First-principles data

Crystal & Space group & System & Method & Remark & Result & expt. \\
\hline
AlAs (aluminum arsenide) & - & - & MACE-MPA-0 (machine-learned potential) & - & incompressibility 86 GPa & bulk modulus = 78.1 GPa \\
trigonal HfMoC & P31m, no. 157 & silicon replacing carbon (SiC) (site 1 of 2), site fraction 1/9 & PET-OMat-S (machine-learned potential) & - & ΔE$_{sub}$ 1.62 eV & - \\
InTe & R3m & sheet, 1 layer & PBE0@PBE & - & calculated bandgap energy 2.87 eV & InTe (P63/mmc): band gap = 2.1 eV (film, 1 layer, scanning tunnelling spectroscopy) \\
orthorhombic CrMnO$_{4}$ & Cmmm, no. 65 & neutral vacant chromium site (VCr), 24-atom host supercell, chemical potentials taken from the elemental phases & PBEsol & doubtful: it includes the strain energy of another functional's geometry & E$_{form}$ 6.58 eV & - \\
InSb (indium antimonide) & - & - & LAK & - & V/N 37.5 Å³ per atom & volume = 34.12 Å³/atom (diffraction) \\
trigonal MgZnO$_{2}$(11-20) & P3m1, no. 156 & 4.9-Å-thick slab & PBEsol & - & ionization potential (IP) 5.74 eV & - \\
tetragonal germanium dioxide(001) & - & 4.3-Å-thick slab & HSE06@PBE & - & calculated bandgap energy 2.28 eV & bulk GeO2 (rutile, P42/mnm): band gap = 4.68 eV (10 K, optical absorption) \\
cubic zinc hexafluorozirconate & - & neutral fluorine self-interstitial (F$_{\mathrm{i}}$), 32 atoms/cell & HSE06 & - & calculated largest energy gap near the Fermi level 5.942 eV; calculated highest occupied to lowest unoccupied eigenvalue gap 2.407 eV; net magnetic moment of the simulation cell (spin only) 1 μ_B; maximum spin magnetic moment on a single atom 0.589 μ_B & - \\
monoclinic NiPdGeSi & Pm, no. 6 & - & PET-OMat-S (machine-learned potential) & - & VRH shear modulus G 48.18 GPa; E$_{Hill}$ 129.3 GPa; maximum zone-centre vibrational frequency of the computational cell 371.0 1/cm; mixing enthalpy with respect to Pmc21 Ni$_{2}$GeSi and Pmc21 Pd$_{2}$GeSi 44.06 meV/atom & - \\
monoclinic GeSn$_{3}$Si$_{2}$N$_{8}$ & C2, no. 5 & neutral silicon on the tin site (SiSn) (site 2 of 2), 28-atom host supercell, chemical potentials taken from the elemental phases & SevenNet-0+D3(BJ) (machine-learned potential) & - & E$_{form}$ -3.12 eV & - \\
tetragonal LaNi$_{2}$Ge$_{2}$ & I4/mmm, no. 139 & - & r2SCAN & - & density of states within about 0.2 eV of the Fermi energy 0.748 states/eV per atom & - \\
orthorhombic PtPdSi$_{2}$ & Pmn2$_{1}$, no. 31 & gallium replacing silicon (GaSi) (site 1 of 2), site fraction 1/16 & PET-MAD-S 1.6 (machine-learned potential) & - & ΔE$_{sub}$ -0.41 eV & - \\
RbAuI2Br & P-1 & - & MS2 & - & directional harmonic mean hole mass ⟨1/m$_{h}$*⟩⁻¹ 0.163 m_0 & - \\
triclinic HfTiV$_{2}$O$_{8}$ & P1, no. 1 & - & PET-OMat-S (machine-learned potential) & - & incompressibility 187 GPa & - \\
MoSeS (molybdenum sulfide selenide) & - & ultrathin sheet & PW91 & doubtful: it includes the strain energy of another functional's geometry & mixing energy relative to isostructural MoS$_{2}$ and MoSe$_{2}$ sheets -3.776 meV/atom & - \\
orthorhombic MgSeO$_{4}$ (magnesium selenate) & Cmcm, no. 63 & - & MACE-MPA-0 (machine-learned potential) & - & formation energy per atom -1.58 eV atom⁻¹ & MgSeO4 (phase not stated): formation enthalpy = -968.51 kJ/mol (298 K) \\